DFT results

GGA-PBEsol run on TiV3O8 (P2/m), under 15 GPa pressure finished: V/N = 9 Å3/atom
PET-OMat-S (machine-learned potential) run on Ru4Pb3Si (R3) finished: V/N = 18 Å3/atom
rev-vdW-DF2 run on ZB indium phosphide, (001) plane strained biaxially by +2% finished: V/N = 26 Å3/atom; vs measured: unstrained InP (F-43m): volume = 25.41 Å³/atom (diffraction)
MACE-MPA-0 (machine-learned potential) run on IrCoSi2 (Pmc2_1) finished: V/N = 13 Å3/atom
GGA-PBE run on Zr3TiO6S2 (Pm) finished: V/N = 15 Å3/atom
GFN1-xTB (tight binding) run on GaAlP2 (Cm) finished: V/N = 22 Å3/atom
PBE+D3(BJ) run on SbVP2Cl2 (P-6m2) finished: V/N = 22 Å3/atom
optB88-vdW run on SiSn (Imm2) finished: V/N = 28 Å3/atom
GGA-PBEsol run on AuCu5I6 (P3m1) finished: V/N = 28 Å3/atom
GGA-PBE run on Si5GeSb8 (Cc) finished: V/N = 31 Å3/atom
PET-OMAD-S (machine-learned potential) run on ZrGe4SiN8 (R3m) finished: V/N = 10 Å3/atom
optB88-vdW run on 2H-WSe2 (P63/mmc) finished: V/N = 21 Å3/atom; vs measured: volume = 20.15 Å³/atom (diffraction)
non-SCC DFTB (tight binding) run on stishovite (silica) (P4_2/mnm) finished: V/N = 7 Å3/atom; vs measured: volume = 7.77 Å³/atom (300 K, diffraction)
r²SCAN run on Ba3Ca (Fm-3m) finished: V/N = 59 Å3/atom
GGA-PBE run on MgCdSe2 (P3m1) finished: V/N = 28 Å3/atom
GGA-PBE run on Rb4HCl3 (P4/mmm), (100) plane strained biaxially by -1.5% finished: V/N = 35 Å3/atom
GGA-PBEsol run on CrCl2 (Pnn2), -2.4% biaxial strain in the (001) plane finished: V/N = 21 Å3/atom; vs measured: unstrained CrCl2 (Pnnm): volume = 23.00 Å³/atom (diffraction)
PET-OMat-S (machine-learned potential) run on HfZrAlN3 (P3m1) finished: V/N = 11 Å3/atom
PW91 run on CoNiSn2 (Pnnm) finished: V/N = 17 Å3/atom
MEAM (force field) run on L11 PtCu (R-3m), (0001) plane strained biaxially by +0.5% finished: V/N = 14 Å3/atom
GGA-PBE run on β-tin nitride (P6_3/m), -3% [0001] uniaxial strain finished: V/N = 17 Å3/atom
GGA-PBEsol run on MgCo3O4 (Pm) finished: V/N = 11 Å3/atom
r²SCAN run on Cd5Hg2SeTe6 (Imm2), (001) plane strained biaxially by +1% finished: V/N = 35 Å3/atom
MACE-MPA-0 (machine-learned potential) run on NaKNiF4 (I4mm), +1.2% biaxial strain in the (001) plane finished: V/N = 15 Å3/atom